r²SCAN run on alpha-cristobalite GeO2 (P41212), (001) surface, 12.6 Å film finished: valence band maximum below the vacuum level = 8.34 eV
LDA run on Al4GeO8 (C2/m), (001) surface, 15.2 Å film finished: valence band maximum below the vacuum level = 6.88 eV
PBEsol run on rh-indium oxide(0001) surface, 9.7 Å film finished: valence band maximum below the vacuum level = 6.59 eV; vs experimental value: In2O3 (Ia-3): ionisation energy 8.15 eV
PBEsol run on CGe₃Si₂(11-20) surface (P3m1), 3.7 Å film finished: valence band maximum below the vacuum level = 4.85 eV
RPBE run on cooperite (platinum(II) sulfide), (101)-oriented surface, 12.2 Å film finished: valence band maximum below the vacuum level = 5.31 eV
HSE06 run on B2 cesium chloride(110) surface, 8.4 Å film finished: valence band maximum below the vacuum level = 6.30 eV; vs experimental value: CsCl (Pm-3m): ionisation energy 7.71 eV (photoelectric threshold)
PBEsol run on MoSeTe (R3m), isolated sheet, 1 layer (remark: doubtful) finished: valence band maximum below the vacuum level = 5.53 eV
PBE0@PBE run on rutile magnesium fluoride(001) surface (P4₂/mnm), 7.7 Å film finished: valence band maximum below the vacuum level = 10.08 eV
rev-vdW-DF2 run on HfS₄Sn (C2/m), isolated sheet, 2 layers finished: valence band maximum below the vacuum level = 6.70 eV
RPBE run on ordered Ga₀.₈Al₀.₂P(100) surface (I-4m2), 3.9 Å film finished: valence band maximum below the vacuum level = 5.47 eV
PBE+D3(BJ) run on BiSbSe₃ (R3m), isolated sheet, 1 layer (remark: doubtful) finished: valence band maximum below the vacuum level = 5.61 eV
PBE+D3(BJ) run on AlB₂InSb₄(010) surface (Cm), 6.1 Å film finished: valence band maximum below the vacuum level = 3.92 eV
HSE06@PBE run on SSeSn (P6₃mc), isolated sheet, 1 layer (remark: doubtful) finished: valence band maximum below the vacuum level = 6.76 eV
LAK run on PbCaO2 (Pmma), (100) surface, 4.9 Å film finished: valence band maximum below the vacuum level = 3.81 eV
PBEsol run on AlCu₂InO₄(010) surface (C2/m), 6.1 Å film finished: valence band maximum below the vacuum level = 4.74 eV
HSEsol run on titanium dioxide (TiO₂) (P6₂22), (10-11)-oriented surface, 7.8 Å film finished: valence band maximum below the vacuum level = 9.03 eV; vs experimental value: TiO2 (phase not stated): ionisation energy 7.3 eV
PBE+D3(BJ) run on BrH₄N phase IV(110) surface, 5.6 Å film finished: valence band maximum below the vacuum level = 5.67 eV
LDA run on GeS₄Zn₂(101) surface (I-42m), 9.3 Å film finished: valence band maximum below the vacuum level = 6.37 eV
PBEsol run on As₂In₅P₂Sb(100) surface (I-4m2), 6.5 Å film finished: valence band maximum below the vacuum level = 4.72 eV
vdW-DF-cx run on IGZO (InGaZnO₄) (R3m), (11-20)-oriented surface, 6.6 Å film finished: valence band maximum below the vacuum level = 6.36 eV
HSEsol run on ordered Sc₀.₅In₀.₅N, (11-20) surface slab, about 7 Å thick finished: valence band maximum below the vacuum level = 5.27 eV
PBE+D3 run on zinc-blende gallium phosphide(110) surface, 9.6 Å film finished: valence band maximum below the vacuum level = 5.36 eV; vs experimental value: ionisation energy 5.95 eV ((110) face)
PBEsol run on ClHLi₂(11-20) surface (R-3m), 8.3 Å film finished: valence band maximum below the vacuum level = 5.23 eV
LDA run on Al₂AsGa₂P₃(010) surface (Cm), 9.8 Å film finished: valence band maximum below the vacuum level = 5.60 eV
PBE run on scheelite-type strontium molybdate(001) surface, 9.1 Å film finished: valence band maximum below the vacuum level = 7.20 eV
LDA run on AlAs₃Ga₄P₂(11-20) surface (R3m), 5.9 Å film finished: valence band maximum below the vacuum level = 5.38 eV
HSEsol run on Bi2Te2Se, sheet finished: valence band maximum below the vacuum level = 6.00 eV
HSE06 run on magnesium germanium phosphide (MgGeP₂) (Pna2₁), (010)-oriented surface, 8.2 Å film finished: valence band maximum below the vacuum level = 5.98 eV
HSE03 run on WS2 (P63/mmc), sheet, 1 layer finished: valence band maximum below the vacuum level = 5.96 eV; vs experimental value: WS2 (R3m): ionisation energy 5.74 eV (film, 1 layer)
PBE run on wurtzite mercury sulfide(10-10) surface (P6₃mc), 14.7 Å film finished: valence band maximum below the vacuum level = 5.57 eV; vs experimental value: HgS (phase not stated): ionisation energy 5.9 eV (photoelectric threshold)
HSE06@PBE run on potassium lutetium sulfide (KLuS₂) (R-3m), (11-20)-oriented surface, 4.0 Å film finished: valence band maximum below the vacuum level = 6.07 eV
LDA run on HfSiO4 (Cmmm), (010) surface, 9.8 Å film finished: valence band maximum below the vacuum level = 7.12 eV